{"compound": "GaB3As4", "space_group": "Pmm2", "method": "DFT-PBEsol", "bulk modulus [GPa]": 116}
{"compound": "Mg2SSe", "space_group": "P3m1", "method": "PET-MAD-S 1.6 (machine-learned potential)", "bulk modulus [GPa]": 52}
{"compound": "ZnCdSSe", "space_group": "P3m1", "method": "DFT-PBEsol", "bulk modulus [GPa]": 63}
{"compound": "zirconium(IV) selenide (ZrSe2)", "space_group": "Pca2_1", "method": "GFN1-xTB (tight binding)", "bulk modulus [GPa]": 63}
{"compound": "PdNi3", "space_group": "P-6m2", "method": "MACE-MPA-0 (machine-learned potential)", "bulk modulus [GPa]": 194}
{"compound": "Na6S5O", "space_group": "P3", "method": "MACE-MPA-0 (machine-learned potential)", "bulk modulus [GPa]": 27}
{"compound": "GeSi6C7", "space_group": "R3m", "method": "PET-OMAD-S (machine-learned potential)", "bulk modulus [GPa]": 208}
{"compound": "zinc monoxide (ZnO)", "space_group": "R-3m", "system": "constrained to the NiO lattice", "method": "DFT-PBEsol", "bulk modulus [GPa]": 302, "measured": "unstrained ZnO (wurtzite, P63mc): bulk modulus = 143 GPa"}
{"compound": "zinc-blende ZnS", "space_group": "F-43m", "method": "Stillinger-Weber (force field)", "bulk modulus [GPa]": 79, "measured": "bulk modulus = 77.6 GPa (zincblende)"}
{"compound": "HfSi4C5", "space_group": "R3m", "method": "GFN1-xTB (tight binding)", "bulk modulus [GPa]": 171}
{"compound": "Sc2GaInN4", "space_group": "P-42m", "method": "SevenNet-l3i5+D3(BJ) (machine-learned potential)", "bulk modulus [GPa]": 146}
{"compound": "Na2TaNbO6", "space_group": "Pm", "method": "SevenNet-l3i5 (machine-learned potential)", "bulk modulus [GPa]": 151}
{"compound": "Ti", "space_group": "Im-3m", "method": "SevenNet-l3i5 (machine-learned potential)", "remark": "doubtful: the cell is unstable against strain in DFT", "bulk modulus [GPa]": 102, "measured": "bulk modulus = 89.6 GPa (β, adiabatic, just above the α-β transformation temperature)"}
{"compound": "δ′-niobium(III) nitride", "space_group": "P6_3/mmc", "method": "rev-vdW-DF2", "bulk modulus [GPa]": 312, "measured": "NbN (hexagonal epsilon-NbN, P63/mmc): bulk modulus = 373.3 GPa (ceramic, 300 K, ultrasonic interferometry)"}
{"compound": "Ba3GeO4", "space_group": "Pm-3m", "method": "MACE-MPA-0 (machine-learned potential)", "bulk modulus [GPa]": 74}
{"compound": "AlGaLi2Ge2", "space_group": "R3m", "method": "DFT-PBEsol", "bulk modulus [GPa]": 58}
{"compound": "Ga3PAs2", "space_group": "P3m1", "method": "DFT-PBE", "bulk modulus [GPa]": 66}
{"compound": "Fe2CoAl", "space_group": "P4/mmm", "method": "EAM (force field)", "remark": "doubtful: it relaxed to a cell whose proportions differ from the given one's by over 8%", "bulk modulus [GPa]": 130}
{"compound": "Sr2PbGeO6", "space_group": "Fm-3m", "method": "SevenNet-l3i5 (machine-learned potential)", "bulk modulus [GPa]": 128}
{"compound": "MoSi3C4", "space_group": "P3m1", "method": "PET-OMAD-S (machine-learned potential)", "bulk modulus [GPa]": 215}
{"compound": "Mo3WS6Se2", "space_group": "Cm", "method": "PET-OMAD-S+D3(BJ) (machine-learned potential)", "bulk modulus [GPa]": 78}
{"compound": "BaAu2Se2", "space_group": "I4/mmm", "method": "DFT (LDA)", "bulk modulus [GPa]": 78}
{"compound": "SnAuCu6", "space_group": "P4/mmm", "method": "SevenNet-l3i5 (machine-learned potential)", "bulk modulus [GPa]": 132}
{"compound": "Ni3Co4VSi4", "space_group": "Pm", "method": "PET-OMat-S (machine-learned potential)", "bulk modulus [GPa]": 201}